DFT results

Within PBEsol, Sc6As5Se (No. 12) is found to have a unit cell dimension a of 6.624 angstrom, a cell length b of 11.47 angstrom, a c of 6.625 angstrom, a mass density of 5.062 g/cm³, an avg. NN distance rNN of 2.684 angstrom and an interaxial angle β in the conventional cell of 109.5 °. Bi_Se (site 3 of 4) in In8Te3Se4S (No. 156) (sublattice concentration 1/12) was studied in r2SCAN+D3(BJ), where its unit cell dimension a equals 4.151 angstrom, its c equals 34.08 angstrom, its average nearest-neighbor distance at the 3-coordinate dopant site equals 2.841 angstrom and its relative change in volume per atom equals 0.730 %. Cl_Se in germanium(IV) selenide (No. 12) (sublattice concentration 1/24) was studied in r2SCAN+D3(BJ), where its unit cell dimension a equals 11.04 angstrom, its cell length b equals 6.135 angstrom, its c equals 6.200 angstrom, its average nearest-neighbor distance at the 2-coordinate dopant site equals 2.451 angstrom and its relative change in volume per atom equals -0.908 %. Within PBEsol, Ir3V (No. 221) is found to have a unit cell dimension a of 3.794 angstrom. Measurements on it find a = 3.81 Å (diffraction). Ta_Al (13-fold site) in Al2Fe3Si3 (No. 2) (sublattice concentration 1/8) was studied in r2SCAN (remark: doubtful), where its unit cell dimension a equals 4.635 angstrom, its cell length b equals 6.296 angstrom, its c equals 7.371 angstrom, its average nearest-neighbor distance at the 13-coordinate dopant site equals 2.709 angstrom and its relative change in volume per atom equals 2.093 %. Au_V in CV2 (No. 164) (sublattice concentration 1/18) was studied in r2SCAN, where its unit cell dimension a equals 2.894 angstrom, its c equals 4.530 angstrom, its average nearest-neighbor distance at the 3-coordinate dopant site equals 2.257 angstrom and its relative change in volume per atom equals 1.842 %. Within r2SCAN, Tl substituting for Al in AuAl (Pnma) (12.5% Tl) is found to have a unit cell dimension a of 6.433 angstrom, a cell length b of 3.514 angstrom, a c of 6.348 angstrom, an average nearest-neighbor distance at the 8-coordinate dopant site of 2.939 angstrom and a relative change in volume per atom of 3.901 %. Within r2SCAN, scandium monotelluride (No. 194) is found to have a unit cell dimension a of 4.132 angstrom and a c of 13.75 angstrom. When ScTe (P63/mmc) is measured, a = 4.097, c = 13.602 Å (293 K, diffraction). Within r2SCAN, TaNb4CN4 (I4mm) is found to have a unit cell dimension a of 3.114 angstrom and a c of 22.40 angstrom. W_Pd in MoSi2-type PdTi2 (No. 139) (with 20% tungsten) was studied in r2SCAN, where its unit cell dimension a equals 3.118 angstrom, its c equals 9.825 angstrom, its average nearest-neighbor distance at the 8-coordinate dopant site equals 2.694 angstrom and its relative change in volume per atom equals -0.074 %. Within PBEsol, Ni2CoCr (No. 123) (remark: doubtful) is found to have a unit cell dimension a of 3.454 angstrom, a c of 3.534 angstrom, a mass density of 8.995 g/cm³, an avg. NN distance rNN of 2.442 angstrom and an average distance between Ni and its 12 nearest neighbours of 2.461 angstrom. gallium monosulfide (No. 58) was studied in r2SCAN, where its unit cell dimension a equals 5.472 angstrom, its cell length b equals 9.138 angstrom and its c equals 3.652 angstrom. Within r2SCAN, Rh3Cr (No. 221) is found to have a unit cell dimension a of 3.791 angstrom, a mass density of 10.99 g/cm³, an avg. NN distance rNN of 2.681 angstrom and an average distance between Rh and its 12 nearest neighbours of 2.681 angstrom. Li substituting for Pb (site 2 of 5) in Pb5Sn2Se2Te5 (Cm) (1 in 15) was studied in r2SCAN, where its unit cell dimension a equals 7.739 angstrom, its cell length b equals 4.502 angstrom, its c equals 25.88 angstrom, its average nearest-neighbor distance at the 6-coordinate dopant site equals 3.148 angstrom and its relative change in volume per atom equals -1.491 %. A slab cut parallel to the (11-20) plane of Al2PtCa (thickness ≈ 9 Å, indices referred to the ordered cell) was studied in PBEsol, where its unit cell dimension a equals 5.766 angstrom, its cell length b equals 7.477 angstrom, its avg. NN distance rNN equals 2.592 angstrom and its separation of the outermost nuclei along the surface normal equals 6.907 angstrom. Within r2SCAN, In3Pd2 (No. 164) is found to have a unit cell dimension a of 4.557 angstrom, a c of 5.572 angstrom, a mass density of 9.235 g/cm³, an avg. NN distance rNN of 2.757 angstrom and a shortest interatomic contact of 2.756 angstrom. As measured, In3Pd2 (P-3m1) has a = 4.52, c = 5.49 Å (D5_13). Within r2SCAN, CoIrZr2 (No. 166) is found to have a unit cell dimension a of 4.607 angstrom and a c of 11.30 angstrom. Within r2SCAN, InZrSc (No. 194) is found to have a unit cell dimension a of 5.037 angstrom, a c of 6.157 angstrom, a mass density of 6.162 g/cm³, an avg. NN distance rNN of 2.965 angstrom and a shortest interatomic contact of 2.908 angstrom. Within r2SCAN, Na_Ba in trigonal barium silicide (No. 164) (with 11.1% sodium) is found to have a unit cell dimension a of 4.023 angstrom, a c of 5.436 angstrom, an average nearest-neighbor distance at the 6-coordinate dopant site of 3.302 angstrom and a relative change in volume per atom of -0.628 %. Within r2SCAN, Hg_Au in AuNi4La2Sb3 (No. 115) (sublattice concentration 1/4) is found to have a unit cell dimension a of 4.458 angstrom, a c of 9.982 angstrom, an average nearest-neighbor distance at the 4-coordinate dopant site of 2.559 angstrom and a relative change in volume per atom of 0.422 %. Zn_Mg in Pd9Mg2Ca (No. 123) (sublattice concentration 1/4) was studied in r2SCAN, where its unit cell dimension a equals 3.999 angstrom, its c equals 11.83 angstrom, its average nearest-neighbor distance at the 12-coordinate dopant site equals 2.757 angstrom and its relative change in volume per atom equals -0.656 %. Within r2SCAN, As substituting for Te (next to 3 Sb) in a sheet of ScSbSe2Te (1 in 6) is found to have a unit cell dimension a of 3.928 angstrom, a cell length b of 10.84 angstrom, a separation of the outermost nuclei along the surface normal of 7.085 angstrom, an average nearest-neighbor distance at the 3-coordinate dopant site of 2.680 angstrom and a relative variation of the area per atom of -1.834 %. Within r2SCAN, Zn_Si in pentacopper silicide (No. 8) (sublattice concentration 1/6) is found to have a unit cell dimension a of 9.302 angstrom, a cell length b of 2.614 angstrom, a c of 5.967 angstrom, an average nearest-neighbor distance at the 12-coordinate dopant site of 2.547 angstrom and a relative change in volume per atom of 0.158 %. Ge_Ga in GaRu2Y5 (No. 69) (sublattice concentration 1/4) was studied in r2SCAN, where its unit cell dimension a equals 10.73 angstrom, its cell length b equals 10.73 angstrom, its c equals 13.55 angstrom, its average nearest-neighbor distance at the 10-coordinate dopant site equals 3.239 angstrom and its relative change in volume per atom equals -0.212 %.